Computed values

* ThSi2-type BaGe₂: GGA-PBEsol mean atomic volume 27.1 Å^3/atom [expt.: volume 27.76 Å³/atom (diffraction)]
* WTiRu₆ intermetallic (P6̄m2): PET-MAD-S 1.6 (machine-learned potential) bulk elastic modulus 243 GPa
* NbVMo2 (Fm-3m): rev-vdW-DF2 mean atomic volume 15.5 Å^3/atom
* In2SbGaAlAs5 (Cm): B1WC calculated bandgap energy 0.79 eV
* scrutinyite (PbO₂), -1% uniaxial strain along [100]: HSE calculated bandgap energy 0.35 eV [expt.: unstrained PbO2 (β, P42/mnm): optical gap 1.7 eV]
* PB3O6 (C2): GGA-PBEsol E_form -2.23 eV/atom
* FePt₂Ni intermetallic (P4/mmm), -1.5% uniaxial strain along [001]: HSE mean atomic volume 13.7 Å^3/atom
* Cr3Si-type Nb₃Si, +1% uniaxial strain along [110], other dimensions held: DFT-LDA N(E) within ~0.2 eV of E_F 1.309 states/eV per atom, strain energy E_s 1.615 meV atom⁻¹, applied uniaxial stress (σ > 0 for tension) 2.944 GPa
* HfGe (hafnium germanide) (Pnma): HSE mean atomic volume 18.2 Å^3/atom
* ordered Na₀.₅K₀.₅Br (Fm3̄m): r²SCAN lowest zone-centre optic mode frequency (negative when imaginary) 55.80 cm^-1, orientationally averaged electronic relative permittivity ε_r,∞ 2.823, isotropically averaged refractive index n(λ → ∞) 1.680, linear birefringence (e-ray index minus o-ray index) 0.000
* ScTiInAl intermetallic (I4/mmm): HSE calculated bandgap energy 0.00 eV
* Ba2AuCu (R3m), +1.2% uniaxial strain along [1-100]: HSE calculated bandgap energy 0.00 eV